DFT results

According to PBE, Cs3KAg2As2 (Pm) (remark: doubtful) has a hole effective mass (harmonic mean over directions) of 1.745 m₀.
At the PBE+D3(BJ) level, PbZrO2Br2 (P4mm) (remark: doubtful) shows a hole effective mass (harmonic mean over directions) of 1.032 m₀.
According to PBE+D3(BJ), ordered WS1.5Se0.5 (P3m1) has a hole effective mass (harmonic mean over directions) of 0.682 m₀.
According to PBEsol, RbInTe2 (rubidium indium telluride) (I4/mcm) has a hole effective mass (harmonic mean over directions) of 0.677 m₀.
At the LDA level, β-NaFeO2-type MgSiN2 shows a hole effective mass (harmonic mean over directions) of 1.387 m₀.
At the PBE+D3(BJ) level, ordered ZnS0.1Se0.8Te0.1 (Cm) (-2% (001) biaxial strain) (remark: doubtful) shows a hole effective mass (harmonic mean over directions) of 0.317 m₀.
At the PBE+D3(BJ) level, HfZrCl8 (P-1) (-3.6% biaxial strain in the (100) plane, other dimensions held) (remark: doubtful) shows a hole effective mass (harmonic mean over directions) of 1.487 m₀.
According to PBE+D3(BJ), ordered GaTe0.375Se0.375S0.25 (Pm) (+4.5% shear deformation between [100] and [010]) has a hole effective mass (harmonic mean over directions) of 0.216 m₀, a ΔE vs. the undeformed cell of 5.122 meV atom⁻¹ and a shearing stress of 1.417 GPa.
According to PBE, MgGa2S2Se2 (C2) (+0.75% biaxial strain in the (001) plane) has a hole effective mass (harmonic mean over directions) of 0.548 m₀, a ΔE vs. the undeformed cell of 0.659 meV atom⁻¹ and a half-trace of the in-plane stress tensor (compression negative) of 0.509 GPa.
According to revTPSS, RbInZr2O6 (rubidium indium zirconium oxide) (I-42m) has a hole effective mass (harmonic mean over directions) of 1.414 m₀.
According to vdW-DF-cx, ordered CuIn0.75Al0.25O2 (C2/m) (remark: doubtful) has a hole effective mass (harmonic mean over directions) of 3.810 m₀.
At the r²SCAN+D4 level, alpha-Bi2SeO5 (Aem2) (-4.5% biaxial strain in the (100) plane) shows a hole effective mass (harmonic mean over directions) of 2.348 m₀.
According to GLLB-SC, Ba2YTaF12 (C222) (-2% uniaxial strain along [010]) (remark: doubtful) has a hole effective mass (harmonic mean over directions) of 3.074 m₀.
According to r2SCAN, Y3BiO4Se2 (Amm2) (+1% biaxial strain in the (010) plane) (remark: doubtful: the k-points may have missed a band edge, or a crossing of bands) has a hole effective mass (harmonic mean over directions) of 0.726 m₀.
At the r²SCAN+rVV10 level, ZnO (zinc oxide) (R-3m) (remark: doubtful) shows a hole effective mass (harmonic mean over directions) of 0.777 m₀. Measurements on ZnO (wurtzite, P63mc) find a hole mass of 0.59 m_e.
According to PBEsol, Li4ZrS3O (Cmc21) (+1.6% [100] uniaxial strain) has a hole effective mass (harmonic mean over directions) of 1.160 m₀.
At the PBEsol+D3(BJ) level, SrMg2P2 (strontium magnesium phosphide) (P-3m1) (at the lattice parameters of SrMg2As2) shows a hole effective mass (harmonic mean over directions) of 0.319 m₀.
According to PBE+D3(BJ), CdSnO2 (cadmium tin oxide) (Imma) (remark: doubtful) has a hole effective mass (harmonic mean over directions) of 0.439 m₀.
At the LDA level, TiO2 (titanium oxide) (Pnma) (+3% (001) biaxial strain) shows a hole effective mass (harmonic mean over directions) of 1.832 m₀. In experiments on unstrained TiO2 (anatase, I41/amd), the hole mass is 0.8 m_e.
At the vdW-DF-C09 level, 2H-WS2 shows a hole effective mass (harmonic mean over directions) of 0.616 m₀. Measurements on WS2 (single layer, P63/mmc) find a hole mass of 0.39 m_e (monolayer, film, 300 K, parabolic fit of ARPES bands).
At the r2SCAN level, Sr2TiSnO6 (P4/mmm) (remark: doubtful) shows a hole effective mass (harmonic mean over directions) of 1.139 m₀.
At the PBE level, KInSe2 (potassium indium selenide) (I-42d) (+1% (001) biaxial strain) shows a hole effective mass (harmonic mean over directions) of 0.632 m₀, a ΔE vs. the undeformed cell of 0.725 meV atom⁻¹ and a half-trace of the in-plane stress tensor (compression negative) of 0.337 GPa.
At the PBEsol level, ordered Cd0.5Zn0.5In2O4 (F-43m) (-0.75% [001] uniaxial strain) (remark: doubtful) shows a hole effective mass (harmonic mean over directions) of 2.741 m₀.
According to WC, GaInO3 (gallium indium oxide) (R3c) (-1.5% (0001) biaxial strain) has a hole effective mass (harmonic mean over directions) of 1.418 m₀, a ΔE vs. the undeformed cell of 6.149 meV atom⁻¹ and a half-trace of the in-plane stress tensor (compression negative) of -5.944 GPa.